Simulation summary

PET-MAD-S 1.6 (machine-learned potential) run on CaInO6I (P312) finished: C44 = 39.31 GPa, Poisson's ratio ν_H in the Hill approximation = 0.294, longitudinal wave speed c_L in a polycrystal = 5.601 km/s, aggregate shear-wave velocity V_S = 3.025 km/s, elastic Debye temperature θ_D = 419.9 K
PET-OMat-S (machine-learned potential) run on Y3TiN4 (Cmmm) finished: lowest zone-center optical phonon frequency (negative if imaginary) = 61.69 cm⁻¹
DFT-r2SCAN run on GaAl5Sb6 (C222) finished: aggregate shear-wave velocity V_S = 2.724 km/s, elastic Debye temperature θ_D = 291.8 K
r2SCAN+rVV10 run on Pb3Nb2O8 (R-3m) finished: formation energy = -2.13 eV atom⁻¹
MACE-MPA-0 (machine-learned potential) run on VMnZn (I4mm) finished: cell volume per atom = 13.0 Å³ per atom
DFT-HSE06 run on Ti3Sn (Pm-3m), uniaxially strained by +1% along [111], zero transverse strain (remark: without LO-TO splitting) finished: maximum zone-center phonon frequency (no LO-TO splitting) = 260 cm⁻¹
DFT-PBEsol run on Lu2Ni2Te (P-6m2) finished: C33 = 129.2 GPa, C44 = 36.92 GPa, Poisson's ratio ν_H in the Hill approximation = 0.343, longitudinal wave speed c_L in a polycrystal = 3.665 km/s, aggregate shear-wave velocity V_S = 1.793 km/s, elastic Debye temperature θ_D = 219.2 K
DD-r2SCANH run on CaGaAlS4 (P4/nbm) finished: calculated direct band gap = 4.483 eV
DFT-HSE06 run on Sn3InO (Pm-3m), -2% biaxial strain in the (001) plane finished: lowest zone-center optical phonon frequency (negative if imaginary) = -219.2 cm⁻¹
SG4 run on Si (Ia-3), external pressure of 2 GPa finished: cell volume per atom = 17.3 Å³ per atom [measured: Si (Ia-3) at ambient pressure: volume 18.26 Å³/atom (diffraction)]
DFT-r2SCAN run on CoAsTe (Pmn21) (remark: doubtful: two programs disagree under PBEsol) finished: direction-averaged Drude plasma frequency = 1.672 eV
DFT (LDA) run on ZrIr2Pt (P4/mmm) finished: density of states N(E) averaged over approximately E_F ± 0.2 eV = 0.491 states/eV per atom, average Fermi velocity = 5.813 10⁵ m/s
DFT-r2SCAN run on Ni2CuSn (I4/mmm), under biaxial strain of +1% in the (001) plane finished: strain perpendicular to the (001) plane = -1.804 %
optB88-vdW run on AgGa3As2S2 (P-4m2) finished: lowest zone-center optical phonon frequency (negative if imaginary) = -76.41 cm⁻¹
DFT-HSE06 run on BaCaNb2B8 (Immm) finished: cell volume per atom = 11.1 Å³ per atom
WC run on LiZrNO (P-6m2) finished: harmonic mean of the directional hole effective masses = 1.253 mₑ